{"compound": "breyite (CaSiO₃)", "method": "r2SCAN+rVV10", "magnetization M [μB per atom]": 0.0}
{"compound": "orthorhombic HfTaN₂", "space_group": "Pbcm", "method": "RPBE", "RPBE adsorption energy of H [eV]": -0.775}
{"compound": "orthorhombic Zr₄Ni₃Ir", "space_group": "Pmm2", "system": "neutral Ni monovacancy, Ni-rich", "method": "DFT-r2SCAN", "E_form [eV]": 1.6}
{"compound": "orthorhombic K₂UOS₃", "space_group": "Immm", "method": "DFT-r2SCAN", "E_form [eV/atom]": -1.9}
{"compound": "tetragonal KRu₂Sb₂", "space_group": "I4/mmm", "system": "neutral Ru monovacancy", "method": "r2SCAN+rVV10", "change in net magnetic moment per vacancy [μ_B]": 0.00}
{"compound": "rhombohedral Y₄N₃", "space_group": "R3̄m", "method": "DFT-PBEsol", "B0 [GPa]": 115}
{"compound": "hexagonal Ni₂HfSi", "space_group": "P6₃/mmc", "method": "DFT-r2SCAN", "remark": "the magnetic order is undecided", "magnetization M [μB per atom]": 0.0}
{"compound": "zincospiroffite (Zn₂Te₃O₈)", "method": "DFT-HSE06", "computed min. direct gap [eV]": 4.83, "calculated density [g/cm^3]": 5.41, "ΔE vs. competing phases [meV atom⁻¹]": -11}
{"compound": "trigonal YAlTeO₆", "space_group": "P3̄1c", "method": "TASK", "computed Eg,dir^TASK − Eg,fund^TASK [eV]": 0.10}
{"compound": "monoclinic Ca₂Pt₂Ge", "space_group": "C2/c", "system": "neutral Ca monovacancy", "method": "DFT-r2SCAN", "change in net magnetic moment per vacancy [μ_B]": 0.00}
{"compound": "Rb2PtC2", "space_group": "P-3m1", "method": "DFT-r2SCAN", "remark": "no self-trapped carrier was found", "self-trapped hole (STH) binding energy [eV]": 0.00}
{"compound": "tetragonal Ag₃SiSe₄", "space_group": "I4̄2m", "system": "neutral Ag monovacancy", "method": "r2SCAN+rVV10", "change in net magnetic moment per vacancy [μ_B]": 0.00}
{"compound": "Ta2PdS6", "space_group": "C2/m", "method": "rev-vdW-DF2", "interlayer sliding barrier [meV/Å²]": 5.08, "sliding barrier ΔE_slide (larger value if there are two inequivalent gaps) [meV/Å²]": 5.08}
{"compound": "orthorhombic NaAgTe", "space_group": "Pnma", "system": "(111) surface", "method": "r2SCAN+rVV10", "surface energy σ [J m⁻²]": 0.5}
{"compound": "monoclinic Cu₂HgGeS₄", "space_group": "Pc", "lab value": "Cu2HgGeS4 (I-42m): volume 19.84 Å³/atom (diffraction)", "method": "DFT-HSE06", "cell volume per atom [Å3/atom]": 20}
{"compound": "Ce2ZrN3", "space_group": "Immm", "method": "DFT-r2SCAN", "elastic shear modulus [GPa]": 102, "Young's modulus (Y) [GPa]": 253}